r2SCAN gives Ir3Si2 in Pnma a total magnetic moment per atom of 0.0 Bohr magnetons per atom.
HSE06 predicts that Ba2Zr7O16 in R-3 has a theoretical E_g of 5.4 eV.
RPBE predicts that a (100)-oriented cubic Ti2C surface has a DFT-RPBE adsorption energy E_ads of Cl of -2.488 eV.
r²SCAN+U+rVV10 predicts that a (001)-oriented BiNi2SbO6 surface in P-1 has a surface formation energy of 1.4 J/m².
r2SCAN predicts that Ca2RuGe2 in C2/m has a total magnetic moment per atom of 0.0 Bohr magnetons per atom.
r²SCANh gives TiZn8Ge3Si4P16 in I-4 a formation energy from the elements of -0.4 eV per atom.
r2SCAN predicts that V2CAs MAX phase has a formation energy from the elements of -0.6 eV per atom.
r²SCAN+rVV10 predicts that Ag3PTe4 in Pmn2_1 has a bulk modulus B_0 of 41 GPa.
r2SCAN gives rocksalt YBi a crystal density of 7.83 g/cm³, an energy above the convex hull of competing phases of -282 meV per atom, an E_coh of 4.33 eV per atom and a density of states at the Fermi energy of 0.11 per eV per atom.
r²SCAN+rVV10 predicts that CaHgPb in P6_3/mmc has a mean atomic volume of 28 Å³/atom. Experiment gives it a volume of 25.62 Å³/atom (diffraction).
HSE06 gives Ba2Si5N8 in Pmn21 a theoretical E_g of 4.1 eV. Experiment gives Ba2Si5N8 (Pmn21) an optical gap of 4.0 eV (reflection spectrum).
r2SCAN gives a (001)-oriented Ti2Ge3Si surface in Pmma an electron work function of 4.2 eV.
r2SCAN gives TaIrZn in Cmcm a mean atomic volume of 16 Å³/atom.
r2SCAN predicts that Sr2FeIrO6 in P-1 has a formation energy from the elements of -2.1 eV per atom.
r2SCAN predicts that a (301)-oriented Ta8Mn surface in I4/mmm has an electron work function of 4.7 eV.
r2SCAN predicts that a (011)-oriented ZrTi2S surface in Cmcm has a surface formation energy of 2.0 J/m².
r²SCAN+rVV10 gives a (2-1-11)-oriented Zr6N surface in P-31m a surface formation energy of 2.0 J/m².
r²SCAN+rVV10, against HSE06's band edges predicts that the point defect Cr_Sb in Sb8Se9S3 in P-1 has an acceptor energy level E_A measured from the top of the valence band of 1.17 eV, a trap depth of the deepest defect level, relative to the nearest band edge of 0.32 eV, a defect PL peak position of 0.72 eV and a classical barrier for nonradiative carrier capture of 0.29 eV.
r2SCAN gives a (103)-oriented Ba2BiF2 surface in I4/mmm a surface formation energy of 0.5 J/m².
r²SCAN+rVV10 predicts that 2H delafossite CuAlO2 has an electron effective mass m* of 0.75 m₀.
HSE06+D3 predicts that CdZn2Te3 in Cc has a theoretical E_g of 2.1 eV.
r²SCAN, against HSE06's band edges gives the point defect Rh_Ti in TiSnO4 in Cmmm a donor depth below E_c of 2.12 eV, an acceptor energy level E_A measured from the top of the valence band of 1.88 eV and a trap depth of the deepest defect level, relative to the nearest band edge of 1.52 eV.
r²SCAN+rVV10 predicts that NbHTe2 in P6_3/mmc has a crystal density of 6.91 g/cm³, an energy above the convex hull of competing phases of 6 meV per atom and an E_coh of 4.08 eV per atom.
r2SCAN gives a (20-21)-oriented GdNi5 surface in P6/mmm a surface formation energy of 2.1 J/m².
r2SCAN predicts that interstitial He in CuGe64 in R-3m has a single-atom helium binding energy in the host of -0.84 eV, a volume occupied by a single inserted He atom of 4.5 Å3 and a change in the cell's net magnetic moment due to a single helium interstitial of 0.00 μB.
PBEsol predicts that ZrTi7N8 in Fm-3m has a total magnetic moment per atom of 0.0 Bohr magnetons per atom.
HSE06 predicts that enargite-type Cu3PS4 has a theoretical direct band gap of 2.38 eV.
vdW-DF3-opt2 gives Nb3Te2 in I4/mmm an energy per unit area required to peel a layer from the bulk of 29.6 meV Å⁻².
r²SCAN+rVV10 predicts that a (0001)-oriented LiCeZnAs2 surface in P3m1 (remark: may be polar) has a surface formation energy of 0.8 J/m².
r²SCAN+rVV10 gives the (012) surface of Ba2Ga3Ge in Pmm2 a surface formation energy of 0.8 J/m².
HSE06 predicts that Mg3ZnO4 in P-43m has a theoretical direct band gap of 4.45 eV.
r2SCAN gives LaNi4O(AsO3)(AsO4)2 in P1 a formation energy from the elements of -1.5 eV per atom.